Computed values

GLLB-SC predicts that MgBe₃Ge₄P₈ [C2, monoclinic] (-2.25% (001) biaxial strain, out-of-plane dimension fixed) has a calculated E_g of 1.50 eV.
GLLB-SC predicts that SrNb₂O₆ (strontium niobium oxide) [P3̄1m, trigonal] (pressurized to 7.5 GPa) has an average electron effective mass of 1.87 m0.
DD-RSH-CAM predicts that Na4Ba2SrCaBi4 [C2/m] has a calculated E_g of 0.46 eV.
r²SCAN predicts that Cs2MgSnP2 [P-4m2] has a mean density of states in a window of roughly ±0.2 eV centred on E_F of 0.348 states/eV per atom.
GGA-PBEsol predicts that Nb₁₀Ge₇ (niobium germanide) [P3̄1m, trigonal] has a c33 of 337.8 GPa, a c44 of 85.16 GPa, a ν (Hill average) of 0.276, an aggregate compressional wave velocity V_P of 6.150 km/s, a polycrystalline transverse sound velocity of 3.422 km/s and a Debye characteristic temperature from elastic data of 446.6 K.
HSE06@PBE predicts that ordered HfGe₀.₅Si₀.₅O₄ [I4̄, tetragonal] (+1.5% (001) biaxial strain, out-of-plane dimension fixed) has a calculated E_g of 6.35 eV.
r²SCAN predicts that ordered In₀.₅Ga₀.₅As₀.₂₅Sb₀.₇₅ [R3̄m, rhombohedral] (uniaxial strain ∥ [0001]: -1.5%) (remark: doubtful) has a mean density of states in a window of roughly ±0.2 eV centred on E_F of 0.562 states/eV per atom.
PBEsol+U gives AuScSe₂ (gold scandium selenide) [P3m1, trigonal] (in the AgScSe₂ lattice) a harmonic mean of the directional hole effective masses of 0.253 m0.
GGA-PBEsol predicts that Ta8Ru3Cu5 [P4mm] has a bulk elastic modulus of 225 GPa.
RPA@PBEsol gives TiCo₂Al intermetallic [P4/mmm, tetragonal] (remark: doubtful: it includes the strain energy of another functional's geometry) a formation energy per atom of -0.45 eV atom⁻¹. In experiments on TiCo2Al (Fm-3m), the formation enthalpy is -220 kJ/mol (powder, 298 K, high-temperature direct synthesis calorimetry).
GGA-PBEsol gives Mg₂MnTeO₆ [P1, triclinic] (moments aligned in the same direction) a net spin moment of 0.50 μB/atom.
r²SCAN gives LiVPtHg intermetallic [F4̄3m, cubic] (in the LiVPtZn lattice) a G_Hill of 47.75 GPa, a Young's modulus E in the Hill approximation of 135.1 GPa, a c11 of 283.4 GPa, a c12 of 254.3 GPa and a c44 of 99.68 GPa.
GGA-PBEsol predicts that CaCuFeGe₂ (calcium copper iron germanide) [I4̄m2, tetragonal] ((001)-plane biaxial strain: +1.2%) (remark: not the ground state) has a mean atomic volume of 17.0 Å³ per atom.
GGA-PBEsol gives Zn₃CuS₄ (zinc copper sulfide) [P4̄3m, cubic] a formation energy per atom of -0.62 eV atom⁻¹.
LMBJ gives PbGeO3 [Pmmn] an average electron effective mass of 0.48 m0.
r²SCAN gives Sr₂SiCN₄ [C2/m, monoclinic] an average electron effective mass of 0.59 m0.
HSE06+D3(BJ) gives C₁₂H₈Br₂AuN₄ [P1̄, triclinic] (pressurized to 5 GPa) a mean atomic volume of 10.3 Å³ per atom.
rev-vdW-DF2 gives Ti₃S₄Te₂ [P3̄m1, trigonal] a mean atomic volume of 21.4 Å³ per atom.
HSE06 gives CaSnO₃ (calcium tin oxide) [P4/mbm, tetragonal] (in the CaZrO₃ lattice) a calculated E_g of 3.28 eV. As measured, unstrained CaSnO3 (perovskite, Pnma) has an optical gap of 4.44 eV.
MACE-MPA-0 (machine-learned potential) predicts that Sr₃Ni₂O₅ (strontium nickel oxide) [Immm, orthorhombic] has a bulk elastic modulus of 75 GPa.
r2SCAN+rVV10 predicts that ordered Ni₅Sn₀.₅Si₀.₅Se₂ [Cmmm, orthorhombic] (uniaxial strain ∥ [001]: -2.4%) has a lattice constant a of 5.158 Å, a cell length b of 17.98 Å, a c-axis lattice parameter of 5.000 Å, a volumetric mass density of 7.517 g/cm^3, an average distance from each atom to its closest neighbor of 2.359 Å and a shortest Ni nearest-neighbour distance of 2.314 Å.
GW (G0W0@HSE06) gives MgGaF5 [C2/c] (-3.6% biaxial strain in the (100) plane, other dimensions held) a calculated E_g of 10.95 eV.
PET-OMat-S (machine-learned potential) gives Y2ErZn6Al6 [Fmmm] a G_Hill of 44.21 GPa, a Young's modulus E in the Hill approximation of 112.1 GPa, a ν (Hill average) of 0.268, an aggregate compressional wave velocity V_P of 5.087 km/s, a polycrystalline transverse sound velocity of 2.864 km/s and a Debye characteristic temperature from elastic data of 358.9 K.
PBEsol+DMFT gives MnCo₄Pt intermetallic [P2/m, monoclinic] (uniaxial strain ∥ [100]: +3%) a largest screened d-shell local moment in the paramagnetic phase of 3.252 μB and a maximum instantaneous local moment of a d shell of 3.489 μB.